## BaScLiTe3 in P21/m
r²SCAN results
calculated min. direct gap: 0.933 eV

## ZnS in R3m, on the lattice of ZnSe
DFT-LDA results
calculated min. direct gap: 1.424 eV
measured: unstrained ZnS (zinc blende, F-43m): band gap = 3.7 eV

## ordered Cd0.6Mg0.4S0.8Se0.2 in Imm2
SOGGA results
calculated min. direct gap: 0.768 eV

## C4H5N3Se5 in P-1
vdW-DF-C09 results
calculated min. direct gap: 1.081 eV

## W2Mo2S2Te5Se in Cm
r²SCAN+D3(BJ) results
calculated min. direct gap: 1.195 eV

## Rb2SiF6 in Fm-3m, on the lattice of Cs2SiF6
PBE0@PBE results
calculated min. direct gap: 9.623 eV

## Tl2ZnF4 in I4/mmm
HSEsol results
calculated min. direct gap: 4.784 eV
median energy of optical excitations: 8.692 eV

## Zn2SiO4 in I-42d, -3% uniaxial strain along [001]
HSE06@PBE results
calculated min. direct gap: 4.784 eV
measured: unstrained Zn2SiO4 (willemite, R-3): band gap = 5.4 eV

## BaMg2GaO4F in I4/mcm
DD-PBE0 results
calculated min. direct gap: 6.132 eV

## Nb3VO8F4 in Pmm2, on the lattice of TaNb3O8F4
GW (G0W0 from r²SCAN) results
calculated min. direct gap: 3.056 eV

## BaCaSbBr in R-3m
DD-r²SCANH results
calculated min. direct gap: 3.189 eV

## Sn7S2Se2Te3 in R-3m, on the lattice of Pb7S2Se2Te3
r²SCAN results
remark: doubtful: the gap is so narrow that the bands may be crossed or inverted
calculated min. direct gap: 0.106 eV

## MgCdHg4S6 in Cm, +0.8% uniaxial strain along [100]
HSE results
calculated min. direct gap: 1.368 eV
strain-induced change in total energy: 0.247 meV per atom
uniaxial tensile stress (negative in compression): 0.417 GPa

## kesterite Ag2ZnSiS4, -3% biaxial strain in the (001) plane
r²SCAN results
calculated min. direct gap: 2.291 eV
measured: unstrained Ag2ZnSiS4 (Pc): optical gap = 3.28 eV (at an unstated temperature, by diffuse reflectance spectroscopy)

## Cu2GeSe3 in Cmc2_1, -1.5% biaxial strain in the (010) plane, other dimensions held
GGA-PBEsol results
remark: doubtful: the gap is so narrow that the bands may be crossed or inverted
calculated min. direct gap: 0.127 eV
measured: unstrained Cu2GeSe3 (Imm2): band gap = 0.78 eV

## NaClF in I4/mmm, +1.6% biaxial strain in the (110) plane
HSE results
calculated min. direct gap: 3.785 eV
strain-induced change in total energy: 0.625 meV per atom
average in-plane normal stress (+ tensile, − compressive): 0.578 GPa

## anti-Ruddlesden–Popper Ca4Bi2O, +1% uniaxial strain along [100]
HSE12 results
calculated min. direct gap: 2.002 eV

## C14H12N2S4 in P-1, at 8 GPa
SCAN+rVV10 results
remark: doubtful: the cell isn't fully relaxed
calculated min. direct gap: 0.604 eV

## CClF3 in Cmc2_1
r²SCAN+D3(BJ) results
calculated min. direct gap: 7.329 eV

## Zn2GeO4 in R-3, -3% uniaxial strain along [0001], other dimensions held
HSE results
calculated min. direct gap: 4.143 eV
strain-induced change in total energy: 8.850 meV per atom
uniaxial tensile stress (negative in compression): -7.151 GPa
measured: unstrained Zn2GeO4 (R-3): band gap = 4.68 eV

## PbMgSn2SeS3 in Cm, on the lattice of PbCdSn2SeS3
HSE results
calculated min. direct gap: 1.304 eV

## Ba2CdAs2 in Ibam
WC results
calculated min. direct gap: 0.909 eV

## Ca2TiSnO6 in Fm-3m
HSEsol results
calculated min. direct gap: 4.859 eV

## C14H8Hg2I4S6 in P-1, +1.5% biaxial strain in the (001) plane
HSE06+D3 results
calculated min. direct gap: 2.756 eV
strain-induced change in total energy: -0.030 meV per atom
average in-plane normal stress (+ tensile, − compressive): 0.146 GPa

## LaGeTe3 in P-31m, on the lattice of LaSiTe3
HSE06+D3 results
calculated min. direct gap: 1.569 eV

## Ba2Sr4N3H3 in C2/m, +1.5% biaxial strain in the (010) plane
GGA-PBEsol results
calculated min. direct gap: 1.726 eV

## Ga5AlP2Sb4 in C2
HSE results
calculated min. direct gap: 1.294 eV

## thortveitite-type Sc2Ge2O7 in C2/m, at 6 GPa
r²SCAN50 results
calculated min. direct gap: 10.05 eV
median energy of optical excitations: 14.90 eV

## CaCdPH in P6_3mc, +2% biaxial strain in the (0001) plane, other dimensions held
HSE results
calculated min. direct gap: 2.016 eV
strain-induced change in total energy: 6.334 meV per atom
average in-plane normal stress (+ tensile, − compressive): 2.656 GPa

## ramsdellite TiO2 in Pnma, +2% biaxial strain in the (100) plane
MGGAC results
calculated min. direct gap: 3.198 eV
measured: unstrained TiO2 (anatase, I41/amd): smallest direct gap = 3.5 eV

## Al4CO4 in Cmc21
HSE06@PBE results
calculated min. direct gap: 5.292 eV

## GaB3N4 in Imm2, at 6 GPa
rev-vdW-DF2 results
calculated min. direct gap: 1.968 eV